Simulation summary

- orthorhombic Cu1 K1 S3 Zr1 (space group Cmcm, no. 63): DFT (PBE) calculated band gap 0.62 eV; vs measured: band gap 1.4 eV (powder, diffuse reflectance)
- orthorhombic Bi1 Br1 O1 (space group Pnma, no. 62): HSE06+D3 calculated band gap 3.64 eV; vs measured: Bi1 Br1 O1 (P4/nmm): band gap 2.6 eV (approximate value)
- triclinic Be1 C1 N2 (space group P1, no. 1): hybrid DFT (HSE06) calculated band gap 2.98 eV
- monoclinic Br6 Ca2 Pd1 (space group C2/m, no. 12): hybrid DFT (HSE06) calculated band gap 1.92 eV